{"compound": "Sn2Ca3O7", "space_group": "Cmcm", "method": "HSE06", "clamped-ion dielectric permittivity ε(∞)": 3.56, "real part of the refractive index": 1.89, "optical birefringence": 0.027, "below-gap reflectance": 0.094, "electronic part of the polarisability (αel) [Å³ per formula unit]": 17.3}
{"compound": "Mn3Cs2Te4", "space_group": "Ibam", "method": "HSE06", "clamped-ion dielectric permittivity ε(∞)": 5.13, "real part of the refractive index": 2.27, "optical birefringence": 0.131, "below-gap reflectance": 0.150, "electronic part of the polarisability (αel) [Å³ per formula unit]": 43.2}
{"compound": "CuNd2RbS4", "space_group": "Cmcm", "method": "HSE06", "clamped-ion dielectric permittivity ε(∞)": 5.44, "real part of the refractive index": 2.33, "optical birefringence": 0.191, "below-gap reflectance": 0.160, "electronic part of the polarisability (αel) [Å³ per formula unit]": 28.9}
{"compound": "AlMg2SbO6", "space_group": "R3", "method": "HSE06", "clamped-ion dielectric permittivity ε(∞)": 3.31, "real part of the refractive index": 1.82, "optical birefringence": 0.002, "below-gap reflectance": 0.084, "electronic part of the polarisability (αel) [Å³ per formula unit]": 10.4}
{"compound": "BaTiO3", "space_group": "Amm2", "method": "HSE06", "clamped-ion dielectric permittivity ε(∞)": 4.88, "real part of the refractive index": 2.21, "optical birefringence": 0.111, "below-gap reflectance": 0.142, "electronic part of the polarisability (αel) [Å³ per formula unit]": 8.77, "measured": "refractive index 2.395 (orthorhombic, at 589 nm, least principal value), size of the birefringence 0.115 (orthorhombic, single crystal, 273 K, n_a - n_b, orthorhombic axes, a polar); BaTiO3 (tetragonal perovskite, P4mm): electronic permittivity 5.3 (single crystal, ellipsometry)"}
{"compound": "Sr(BF4)2", "space_group": "P-3m1", "method": "HSE06", "clamped-ion dielectric permittivity ε(∞)": 1.86, "real part of the refractive index": 1.37, "optical birefringence": 0.012, "below-gap reflectance": 0.024, "electronic part of the polarisability (αel) [Å³ per formula unit]": 7.32}
{"compound": "GaLiCs2F6", "space_group": "P-3m1", "method": "r²SCAN", "clamped-ion dielectric permittivity ε(∞)": 2.18, "phonon contribution to the static permittivity": 5.44, "real part of the refractive index": 1.48, "optical birefringence": 0.006, "below-gap reflectance": 0.037, "electronic part of the polarisability (αel) [Å³ per formula unit]": 11.4}
{"compound": "NiCN2", "space_group": "P63/mmc", "method": "r2SCAN and HSE06", "clamped-ion dielectric permittivity ε(∞)": 5.47, "phonon contribution to the static permittivity": 4.95, "real part of the refractive index": 2.34, "optical birefringence": 1.068, "below-gap reflectance": 0.161, "electronic part of the polarisability (αel) [Å³ per formula unit]": 5.60}